Simulation summary

Cr3Mn3Te8 [R-3m], Se substituting for Te (next to 3 Cr and 1 Mn), 1 in 16; DFT (r2SCAN); substitution energy: -0.48 eV
CaY2Au3 [P4/mmm], (110) surface, 10.1 Å film; optB88-vdW; density of states within about 0.2 eV of the Fermi energy: 0.676 states/eV per atom
Ag8Sb [I4/mmm], (100) surface, 8.7 Å film; optPBE-vdW; density of states within about 0.2 eV of the Fermi energy: 0.272 states/eV per atom
PuOCl [P4/nmm]; PBEsol+U+SOC; total magnetic moment per atom: 1.57 Bohr magnetons per atom
ScPtGa [P-62m]; PET-OMat-S (machine-learned potential); incompressibility: 119 GPa
YbPdTl [P31m], Hf_Yb center, substituted fraction x = 1/9; hybrid DFT (HSE06) (remark: doubtful: it includes the strain energy of another functional's geometry); substitution energy: 0.93 eV
Ti4InSbN2 [P-6m2], (11-20) surface, 7.9 Å film; MACE-MPA-0 (machine-learned potential); surface formation energy: 1.49 J/m^2
Nb6CS7 [P1], close pair; MACE-MPA-0 (machine-learned potential) (remark: doubtful: the cells may differ in a second way, such as a distortion that only some of them made, so their differences needn't come from the stated change); pair interaction energy (negative = attractive): -1.376 eV
Ag2TeS(110) slab [Cmc21], 4.1 Å thick film; hybrid DFT (HSE06); theoretical minimum vertical band gap: 2.645 eV
Pt7Pd2(0001) slab [P-31m], 20.3 Å thick film; r²SCAN+rVV10; density of states within about 0.2 eV of the Fermi energy: 1.848 states/eV per atom
HfPd3 [R-3m]; hybrid DFT (HSE06) (remark: doubtful: it includes the strain energy of another functional's geometry); formation energy per atom: -1.03 eV atom⁻¹ [measured: HfPd3 (P63/mmc): formation enthalpy -354 kJ/mol (powder, direct synthesis calorimetry)]
WRu5Si4 [P4/mmm], Pd_Ru center (8-fold site), 10% Pd doping; hybrid DFT (HSE06); density of states within about 0.4 eV of the Fermi energy: 0.241 states/eV per atom
Pb2CdS3(100) slab [Immm], 4.0 Å thick film; DFT (PBEsol); theoretical bandgap: 1.85 eV
In3As2Sb [P63mc], Si_As center (site 1 of 2), substituted fraction x = 1/12; mBEEF; theoretical highest occupied to lowest unoccupied eigenvalue gap: 0.000 eV
Al5Se8(001) slab [F-43m], 10.4 Å thick film; hybrid DFT (HSE06); density of states within about 0.2 eV of the Fermi energy: 0.183 states/eV per atom
Hf2CS [R3m]; OFR2; density of states within about 0.4 eV of the Fermi energy: 0.152 states/eV per atom